DFT results

formula & space group & case & method & remark & V/N [Å3/atom] & measured \\
\hline
ordered Si$_{0.5}$Ge$_{0.5}$ & Pmma, no. 51 & +1% (001) biaxial strain & Tersoff (force field) & - & 22 & - \\
MgPbS2 & P4/mmm & - & PET-MAD-S 1.6 (machine-learned potential) & - & 23 & - \\
TaCuAl$_2$ intermetallic & I4/mmm, no. 139 & - & PET-OMat-S (machine-learned potential) & - & 15 & - \\
SrCaFeBiO6 & F-43m & - & MACE-MPA-0 (machine-learned potential) & not the ground state & 14 & - \\
barium copper selenide Ba$_2$CuSe$_3$ & P-6, no. 174 & 4.5 GPa & PET-MAD-S 1.6 (machine-learned potential) & - & 34 & - \\
Sn$_3$STe$_2$ & I4/mmm, no. 139 & - & PET-MAD-S 1.6 (machine-learned potential) & - & 30 & - \\
ordered In$_{0.5}$Ga$_{1.5}$O$_3$ & R3, no. 146 & -1.2% [0001] uniaxial strain & GFN1-xTB (tight binding) & - & 11 & - \\
3C-SiC & F-43m & -1% biaxial strain in the (111) plane & EDIP (force field) & - & 10 & unstrained SiC (F-43m): volume 10.35 Å³/atom (diffraction) \\
La$_2$Au$_2$GeIn & P3m1, no. 156 & +3% [1-100] uniaxial strain & PET-OMat-S (machine-learned potential) & - & 25 & - \\
VNbO4 & Pmmm & no spin & DFT-PBE & - & 11 & - \\
ordered InAs$_{0.5}$P$_{0.5}$ & P-4m2, no. 115 & +2.4% (001) biaxial strain & PET-OMAD-S (machine-learned potential) & - & 27 & - \\
rhombohedral BFO & R3c, no. 161 & 5 GPa & DFT-PBE & - & 12 & BiFeO3 (R3c) at ambient pressure: volume 12.47 Å³/atom (295 K, diffraction) \\